First-principles data

Task: estimate the DFT-PBE result for trigonal ordered Sn0.125Si0.375Ge0.5 in P3m1 (+1.2% biaxial strain in the (0001) plane).
Answer: a-axis lattice constant 4.105 Å, cell length c 26.71 Å, ρ_calc 4.204 g/cm³, mean nearest-neighbour (NN) spacing 2.474 Å, shortest bond length from Sn to its first coordination sphere 2.594 Å and distance from tin to the furthest atom in its first coordination sphere 2.681 Å

Q: What does DFT-PBEsol give for monoclinic Ge7C in C2/m?
A: The a-axis lattice constant is 12.55 Å, the lattice constant b is 7.642 Å, the cell length c is 9.059 Å, the ρ_calc is 5.442 g/cm³, the mean nearest-neighbour (NN) spacing is 2.180 Å and the conventional unit-cell parameter β is 133.0 deg.

Task: estimate the DFT-r2SCAN result for rhombohedral LiCuCl2 in R-3m (at 9 GPa).
Answer: a-axis lattice constant 3.466 Å, cell length c 16.70 Å, ρ_calc 4.054 g/cm³ and mean nearest-neighbour (NN) spacing 2.431 Å

Q: What does PBE+U give for trigonal BaP2V2O8 in P-3?
A: The a-axis lattice constant is 5.311 Å and the cell length c is 8.697 Å.

Task: estimate the DFT-PBEsol result for orthorhombic Sc3TaO7 in C2221.
Answer: a-axis lattice constant 7.205 Å, lattice constant b 9.990 Å, cell length c 7.065 Å, ρ_calc 5.588 g/cm³ and mean nearest-neighbour (NN) spacing 2.015 Å

Task: estimate the DFT-PBEsol result for hexagonal BaPt5 in P6/mmm.
Answer: a-axis lattice constant 5.532 Å, cell length c 4.297 Å, ρ_calc 16.23 g/cm³, mean nearest-neighbour (NN) spacing 2.763 Å, shortest bond length from Ba to its first coordination sphere 3.194 Å and distance from barium to the furthest atom in its first coordination sphere 3.502 Å
Experimentally, BaPt5 (P6/mmm) has a = 5.505, c = 4.342 Å (CaCu5 type, quenched high-temperature phase) and a density of 16.21 g/cm³ (CaCu5 type, X-ray density, X-ray powder diffraction).

Task: estimate the DFT-PBEsol result for TiV3O6 in R3 (-0.5% biaxial strain in the (0001) plane).
Answer: a-axis lattice constant 4.864 Å, cell length c 14.10 Å, ρ_calc 5.115 g/cm³, mean nearest-neighbour (NN) spacing 1.948 Å, shortest bond length from Ti to its first coordination sphere 1.939 Å and distance from titanium to the furthest atom in its first coordination sphere 2.052 Å

Q: What does DFT-PBEsol give for trigonal TiNb2MoN4 in P-3m1 (-1% biaxial strain in the (0001) plane)?
A: The a-axis lattice constant is 2.868 Å, the cell length c is 11.25 Å, the ρ_calc is 7.997 g/cm³, the mean nearest-neighbour (NN) spacing is 2.166 Å, the shortest bond length from Nb to its first coordination sphere is 2.184 Å and the distance from niobium to the furthest atom in its first coordination sphere is 2.184 Å.

Q: What does DFT-PBEsol give for hexagonal YSc in P-6m2 (+1.2% biaxial strain in the (0001) plane)?
A: The a-axis lattice constant is 3.487 Å, the cell length c is 5.291 Å, the ρ_calc is 3.989 g/cm³, the mean nearest-neighbour (NN) spacing is 3.324 Å, the shortest bond length from Y to its first coordination sphere is 3.324 Å and the distance from yttrium to the furthest atom in its first coordination sphere is 3.487 Å.

Q: What does DFT-r2SCAN give for tetragonal KLaZr2O6 in I-42m (-1.2% biaxial strain in the (001) plane)?
A: The a-axis lattice constant is 5.677 Å, the cell length c is 8.486 Å, the ρ_calc is 5.542 g/cm³, the mean nearest-neighbour (NN) spacing is 2.193 Å, the shortest bond length from Zr to its first coordination sphere is 2.080 Å and the distance from zirconium to the furthest atom in its first coordination sphere is 2.121 Å.

Q: What does DFT-PBE give for orthorhombic Na2Fe5Bi in Cmcm?
A: The a-axis lattice constant is 4.217 Å, the lattice constant b is 15.68 Å and the cell length c is 8.570 Å.

Task: estimate the DFT-PBE result for Sm2Co3Ge5 in C2/c.
Answer: a-axis lattice constant 11.27 Å, lattice constant b 11.82 Å, cell length c 5.836 Å and conventional unit-cell parameter β 120.1 deg
Experiment gives Sm2Co3Ge5 (C2/c) a = 11.202, b = 11.886, c = 5.78 Å (single crystal, 295 K, single-crystal X-ray diffraction, on the paper's own axes).

Q: What does DFT-r2SCAN give for orthorhombic Sr2ZnBi2 in Ibam?
A: The a-axis lattice constant is 7.044 Å, the lattice constant b is 13.85 Å, the cell length c is 6.919 Å, the ρ_calc is 6.480 g/cm³, the mean nearest-neighbour (NN) spacing is 3.009 Å and the shortest bond length from Bi to its first coordination sphere is 2.830 Å.

Task: estimate the DFT-PBEsol result for D022 Mn3Ga.
Answer: a-axis lattice constant 3.727 Å, cell length c 6.946 Å, ρ_calc 8.073 g/cm³, mean nearest-neighbour (NN) spacing 2.547 Å, shortest bond length from Mn to its first coordination sphere 2.547 Å and distance from manganese to the furthest atom in its first coordination sphere 2.635 Å
Experiment gives it a = 3.909, c = 7.098 Å (Al3Ti type, powder, 300 K, XRD Rietveld refinement) and a density of 7184 kg/m³ (tetragonal, 300 K, from X-ray cell).

Q: What does rev-vdW-DF2 give for monoclinic MnPTe3 in C2/m?
A: The a-axis lattice constant is 7.318 Å, the lattice constant b is 11.16 Å, the cell length c is 6.853 Å, the ρ_calc is 5.943 g/cm³, the mean nearest-neighbour (NN) spacing is 2.493 Å and the conventional unit-cell parameter β is 110.6 deg.

Q: What does DFT-PBE give for In5GaN6 in P3m1 (-1% uniaxial strain along [0001])?
A: The a-axis lattice constant is 3.533 Å, the cell length c is 16.99 Å, the ρ_calc is 6.579 g/cm³, the mean nearest-neighbour (NN) spacing is 2.123 Å, the shortest bond length from In to its first coordination sphere is 2.158 Å and the distance from indium to the furthest atom in its first coordination sphere is 2.198 Å.

Task: estimate the DFT-PBE result for monoclinic ordered Zr0.4Ti0.6N in C2/m (+0.75% biaxial strain in the (001) plane).
Answer: a-axis lattice constant 10.41 Å, lattice constant b 3.131 Å, cell length c 7.617 Å, ρ_calc 6.096 g/cm³, mean nearest-neighbour (NN) spacing 2.147 Å and shortest bond length from Ti to its first coordination sphere 2.126 Å

Task: estimate the DFT-PBE result for rhombohedral Ho2Mn5Rh6Co6 in R3m.
Answer: a-axis lattice constant 8.740 Å and cell length c 12.10 Å

Task: estimate the DFT-r2SCAN result for a nanosheet of ordered Sn0.5Ge0.5Bi2Te4.
Answer: a-axis lattice constant 4.389 Å, lattice constant b 7.621 Å, mean nearest-neighbour (NN) spacing 3.053 Å, geometric thickness (center to center of the outermost atoms) 11.16 Å, shortest bond length from Ge to its first coordination sphere 3.040 Å and distance from germanium to the furthest atom in its first coordination sphere 3.042 Å

Task: estimate the DFT-PBEsol result for trigonal ordered Sn1.5Ge0.5C in P3m1 (at 8 GPa).
Answer: a-axis lattice constant 3.420 Å, cell length c 21.03 Å, ρ_calc 7.058 g/cm³, mean nearest-neighbour (NN) spacing 2.265 Å, shortest bond length from Sn to its first coordination sphere 2.111 Å and distance from tin to the furthest atom in its first coordination sphere 3.420 Å

Task: estimate the DFT-r2SCAN result for orthorhombic ordered Si2.5Ge0.5C2 in Imm2 (-2.25% biaxial strain in the (001) plane).
Answer: a-axis lattice constant 3.087 Å, lattice constant b 16.06 Å, cell length c 4.664 Å, ρ_calc 3.750 g/cm³, mean nearest-neighbour (NN) spacing 1.926 Å and shortest bond length from Ge to its first coordination sphere 2.268 Å

Task: estimate the DFT-r2SCAN result for SnGe2Si5 in P3m1 (at 6 GPa).
Answer: a-axis lattice constant 3.877 Å, cell length c 12.85 Å, ρ_calc 4.014 g/cm³, mean nearest-neighbour (NN) spacing 2.359 Å, shortest bond length from Si to its first coordination sphere 2.312 Å and distance from silicon to the furthest atom in its first coordination sphere 2.539 Å

Q: What does DFT-PBEsol give for Mg3Se2S in Cmc21 (+1% biaxial strain in the (010) plane)?
A: The a-axis lattice constant is 12.60 Å, the lattice constant b is 7.112 Å, the cell length c is 6.720 Å, the ρ_calc is 2.901 g/cm³, the mean nearest-neighbour (NN) spacing is 2.493 Å and the shortest bond length from S to its first coordination sphere is 2.453 Å.

Task: estimate the DFT-PBEsol result for hexagonal MoSiC2 in P63mc.
Answer: a-axis lattice constant 3.091 Å, cell length c 11.12 Å, ρ_calc 5.347 g/cm³, mean nearest-neighbour (NN) spacing 1.925 Å, shortest bond length from Si to its first coordination sphere 1.873 Å and distance from silicon to the furthest atom in its first coordination sphere 1.942 Å

Q: What does DFT-r2SCAN give for monoclinic SiO2 (silica) in C2/c (-1.5% uniaxial strain along [100])?
A: The a-axis lattice constant is 8.799 Å, the lattice constant b is 4.881 Å, the cell length c is 8.751 Å, the ρ_calc is 2.299 g/cm³, the mean nearest-neighbour (NN) spacing is 1.607 Å and the shortest bond length from O to its first coordination sphere is 1.602 Å.
Experimentally, unstrained SiO2 (hexagonal) has a density of 2650 kg/m³ (298 K).

Q: What does DFT-r2SCAN give for orthorhombic PtPdSi2 in Pmn21?
A: The a-axis lattice constant is 3.547 Å, the lattice constant b is 5.585 Å, the cell length c is 6.035 Å, the ρ_calc is 9.934 g/cm³, the mean nearest-neighbour (NN) spacing is 2.426 Å and the shortest bond length from Si to its first coordination sphere is 2.415 Å.

Q: What does PBE+U give for hexagonal Eu7F12Cl2 in P-6?
A: The a-axis lattice constant is 10.16 Å and the cell length c is 3.973 Å.

Q: What does DFT-PBE give for trigonal Tl2MnCoBr6 in P-3m1 (+2.25% biaxial strain in the (0001) plane)?
A: The a-axis lattice constant is 7.636 Å, the cell length c is 6.338 Å, the ρ_calc is 5.198 g/cm³, the mean nearest-neighbour (NN) spacing is 2.775 Å, the shortest bond length from Tl to its first coordination sphere is 3.421 Å and the distance from thallium to the furthest atom in its first coordination sphere is 3.854 Å.

Q: What does DFT-PBE give for Y2ScInN4 in Cm?
A: The a-axis lattice constant is 11.15 Å, the lattice constant b is 3.380 Å, the cell length c is 5.839 Å, the ρ_calc is 6.020 g/cm³, the mean nearest-neighbour (NN) spacing is 2.321 Å and the conventional unit-cell parameter β is 99.24 deg.

Task: estimate the DFT-PBEsol result for monoclinic ordered Mg0.375Cd0.125Zn0.5O in Pm (-1% uniaxial strain along [001]).
Answer: a-axis lattice constant 5.687 Å, lattice constant b 3.266 Å, cell length c 10.76 Å, ρ_calc 4.842 g/cm³, mean nearest-neighbour (NN) spacing 1.976 Å and shortest bond length from Mg to its first coordination sphere 1.952 Å

Q: What does DFT-PBE give for monoclinic Sn4Ge3 in C2/m?
A: The a-axis lattice constant is 13.53 Å, the lattice constant b is 4.354 Å, the cell length c is 6.704 Å, the ρ_calc is 6.440 g/cm³, the mean nearest-neighbour (NN) spacing is 2.918 Å and the conventional unit-cell parameter β is 115.3 deg.

Task: estimate the DFT-r2SCAN result for tetragonal Ba2AlNbO6 (barium aluminum niobate) in P4/mmm (at 7.5 GPa).
Answer: a-axis lattice constant 3.966 Å, cell length c 7.861 Å, ρ_calc 6.589 g/cm³, mean nearest-neighbour (NN) spacing 2.111 Å and avg. NN distance at the Al site (6 neighbors) 1.980 Å